First-principles data

InGaAl2N4 (R3m), -3.6% biaxial strain in (0001), no Poisson relaxation
functional: r²SCAN
average nearest-neighbour interatomic distance: 1.890 Å
minimum first-shell distance around Ga: 1.886 Å
distance from Ga to its farthest first-shell neighbor: 1.919 Å

dicopper tin trisulfide (Cu2SnS3) (Imm2), at 6 gigapascals
functional: PET-OMAD-S (machine-learned potential)
volume: 18 A^3/atom
expt.: Cu2SnS3 (Cc) at ambient pressure: volume 20.06 Å³/atom (293 K, diffraction)

PtSnS2Te2 (P3m1)
functional: rVV10
remark: doubtful: it relaxed to a cell whose proportions differ from the given one's by over 8%
volume: 26 A^3/atom

RbKZnSn (P21/m), +1.2% biaxial strain parallel to (001)
functional: HSE
lowest q = 0 optical phonon frequency ν_opt (minus sign if imaginary): 42.04 cm^-1

Cd3HgZn3S7 (R3m)
functional: r²SCAN
harmonic average of the effective mass of holes over crystal directions: 0.453 m_0

MoCu2 (Fd-3m), in the MoNi2 lattice
functional: GGA-PBEsol
mean density of states in a window of roughly ±0.2 eV centred on E_F: 0.785 states/eV per atom
Drude plasma energy ħω_p averaged over directions: 4.420 eV

RaSrMgMoO6 (F-43m), in the BaSrMgMoO6 lattice
functional: MS0
computed smallest direct gap: 2.523 eV

ScSnTe (P4/nmm), +1% biaxial strain in (001), no Poisson relaxation
functional: SevenNet-0 (machine-learned potential)
strain energy: 2.071 meV per atom
⟨σ_∥⟩ (tension positive): 1.271 GPa